Simulation summary

At the DFT (PBEsol) level, lead iron tantalum oxide (Pb2FeTaO6) (P4/mmm) (remark: not the ground state) shows a lattice constant a of 3.947 Å, a lattice constant c of 8.047 Å, a density of 9.895 g/cm³, a mean distance to the nearest neighbour of 2.107 Å, a shortest distance from Fe to its first shell of neighbours of 1.974 Å and a longest distance from Fe to its first shell of neighbours of 2.043 Å.
At the PBE+D3(BJ) level, In4SeS3 (P-3m1) (P-3m1-type order, 0% pairs of dissimilar atoms) shows a calculated band gap of 0.69 eV.
According to hybrid DFT (HSE06), CdI2-type HfS2 has a calculated band gap of 1.65 eV. Experimentally, it has a band gap of 2.0 eV (1T layered).
At the DFT-LDA level, Sc2Ge3Se6 (R3m) shows a density of states within about 0.4 eV of the Fermi level of 0.209 states/eV per atom.
At the MACE-MPA-0 (machine-learned potential) level, TaNb3C4 (Imm2) shows a bulk modulus of 322 GPa.
According to DFT (r2SCAN), Ag5FBr4 (I4/mmm) has a volume of 23.7 Å³/atom.
At the DFT (r2SCAN) level, intermetallic TiMo3 (Cmmm) (keeping the WMo3 lattice) shows a mean distance to the nearest neighbour of 2.724 Å and a mean distance from the Ti site to its 8 nearest neighbours of 2.744 Å.
According to SevenNet-l3i5 (machine-learned potential), intermetallic Sc2ZnAl (P4/mmm) has an elastic constant C44 of 43.86 GPa, a Poisson's ratio (Hill average) of 0.361, a longitudinal speed of sound in a polycrystal of 5.344 km/s, a transverse speed of sound in a polycrystal of 2.495 km/s and an elastic Debye temperature of 314.0 K.
At the DFT (PBE) level, strontium zirconium titanium oxide (Sr2ZrTiO6) (P4mm) shows a density of 5.032 g/cm³, a mean distance to the nearest neighbour of 2.118 Å, a lattice constant a of 4.047 Å, a lattice constant c of 8.268 Å and a shortest distance from Ti to another atom of 1.819 Å.
At the MACE-MPA-0 (machine-learned potential) level, BeMn2S2Se (P3m1) (remark: not the ground state) shows a shear modulus (Hill average) of 13.34 GPa, a Young's modulus (Hill average) of 35.78 GPa, an elastic constant C11 of 44.31 GPa, an elastic constant C12 of 19.48 GPa, an elastic constant C13 of 34.70 GPa and an elastic constant C33 of 122.0 GPa.
At the DFT (PBEsol) level, iron selenide (FeSe) (P63/mmc) (↑↓↑↓ spin stacking of (10-10) planes) shows a calculated band gap of 0.00 eV.
According to HSE06@PBE, an atomically thin sheet of GeTe (in-plane strain: -3%, biaxial) has a calculated band gap of 0.28 eV.
At the PBE+D3 level, GeSSe (P3m1) (-0.8% (0001) biaxial strain) (remark: without LO-TO splitting) shows a highest zone-center phonon of 348 cm-1.
According to DFT-LDA, intermetallic MnNi3Al2 (P4/mmm) (remark: doubtful: it includes the strain energy of another functional's geometry) has a formation energy of -0.39 eV/atom.
According to SevenNet-l3i5 (machine-learned potential), intermetallic Pt2NiAg2Cu7 (Pmm2) (-1% (001) biaxial strain) has a volume of 13.4 Å³/atom.
According to PBE+D3(BJ), CdI2-type PtSe2 (under uniaxial strain of -3% in the [1-100] direction) has a volume of 19.6 Å³/atom. In the lab, unstrained PtSe2 (P-3m1) shows a volume of 20.18 Å³/atom (diffraction).
According to revPBE, sodium rhodium oxide (NaRhO2) (Fd-3m) has a volume of 11.4 Å³/atom. In experiments on NaRhO2 (R-3m), the volume is 10.75 Å³/atom (diffraction).
According to DFT (PBE), an atomically thin sheet of Ge2SSe has a lowest optical phonon at the zone centre (negative if imaginary) of 78.57 cm⁻¹.
According to DFT (PBEsol), strontium zirconium oxide (SrZrO3) (Pm-3m) (keeping the SrTiO3 lattice) (remark: without LO-TO splitting) has a highest zone-center phonon of 839 cm-1.
According to LAK, indium gallium aluminum nitride (In2GaAlN4) (Cm) has an electron effective mass of 0.16 m_e.
According to DFT (r2SCAN), InGaNSb (Pmc21) (-1% uniaxial strain along [001]) has a density of states within about 0.2 eV of the Fermi level of 0.096 states/eV per atom, an energy relative to the unstrained cell of 0.858 meV/atom and a uniaxial stress, positive in tension of -1.272 GPa.
According to DFT (PBEsol), Ge3SiO8 (R-3) (+1.2% (0001) biaxial strain) has a lattice constant a of 6.616 Å, a lattice constant c of 8.116 Å, a density of 6.055 g/cm³, a mean distance to the nearest neighbour of 1.871 Å, a shortest distance from O to its first shell of neighbours of 1.839 Å and a longest distance from O to its first shell of neighbours of 1.970 Å.
At the MACE-MPA-0 (machine-learned potential) level, indium gallium antimonide (In2GaSb3) (I-4m2) shows an elastic constant C44 of 27.94 GPa, a Poisson's ratio (Hill average) of 0.303, a Vickers hardness (empirical estimate) of 2.994 GPa, a longitudinal speed of sound in a polycrystal of 3.596 km/s, a transverse speed of sound in a polycrystal of 1.912 km/s and an elastic Debye temperature of 196.5 K.
At the r2SCAN+D3(BJ) level, NbW3S4Se4 (Pm) (under uniaxial strain of +0.75% in the [010] direction) shows a longest distance from Nb to its first shell of neighbours of 2.585 Å and a mean transverse strain of -0.138 %.